Calculated properties

Cr2Y2C3 (space group C2/m, #12) by DFT-r2SCAN → a-axis length 10.38 Å, b-axis length 3.377 Å, cell length c 5.546 Å, mass density 5.635 g/cm3, mean NN distance 2.071 Å, lattice angle β of the conventional cell 105.6 deg
Na2AgPbCl6 (space group R3) by DFT-r2SCAN → a-axis length 6.932 Å, cell length c 18.85 Å
Pb3Sr5F (space group Fmmm, #69) by DFT-r2SCAN → a-axis length 12.34 Å, b-axis length 12.35 Å, cell length c 15.95 Å
Sn2Co3 (space group R-3m, #166) by DFT-r2SCAN → a-axis length 5.298 Å, cell length c 19.44 Å
ordered Sb2S0.5Te2.5, substitutional As impurity at the Te site (site 3 of 3) in a sheet, 1 in every 10 substituted by DFT-PBEsol → a-axis length 4.126 Å, b-axis length 7.165 Å, distance between the outermost atomic planes 7.303 Å, mean distance between the dopant and its 6 nearest neighbours 2.916 Å, change in the in-plane area per atom -1.630 %
AlGa2P2Sb (space group Cm, #8) by DFT-HSE06 → a-axis length 13.31 Å, b-axis length 4.019 Å, cell length c 5.677 Å, mass density 4.228 g/cm3, mean NN distance 2.408 Å, lattice angle β of the conventional cell 115.1 deg
In3Pd4CaSr2 (space group C222, #21) by DFT-r2SCAN → a-axis length 6.672 Å, b-axis length 6.715 Å, cell length c 10.93 Å
CuCo2MnN (space group P2/m, #10) by DFT-r2SCAN → a-axis length 3.728 Å, b-axis length 3.728 Å, cell length c 3.890 Å
rhombohedral graphite (C), substitutional Cl, 1 in every 64 substituted by r2SCAN+rVV10 (remark: doubtful: the cell's symmetry or starting geometry may have kept it from a lower structure) → a-axis length 2.464 Å, cell length c 10.18 Å, mean distance between the dopant and its 3 nearest neighbours 1.761 Å, ΔV_atom/V_atom 2.783 %
In5Ir2Ba (space group Immm, #71) by DFT-r2SCAN → a-axis length 4.426 Å, b-axis length 7.831 Å, cell length c 11.26 Å, mass density 9.329 g/cm3, mean NN distance 2.770 Å, shortest interatomic distance d_min 2.576 Å
Pd2Ta (space group Immm, #71) by DFT-r2SCAN → a-axis length 2.874 Å, b-axis length 3.843 Å, cell length c 8.439 Å [experimental value: a = 2.896, b = 3.79, c = 8.397 Å (diffraction, on the paper's own axes)]
Mg2GaSbN4 (space group Pmn21), Co substituting for Ga, 1 in 4 by DFT-r2SCAN → a-axis length 6.568 Å, b-axis length 5.860 Å, cell length c 5.337 Å, mean distance between the dopant and its 4 nearest neighbours 1.952 Å, ΔV_atom/V_atom 0.013 %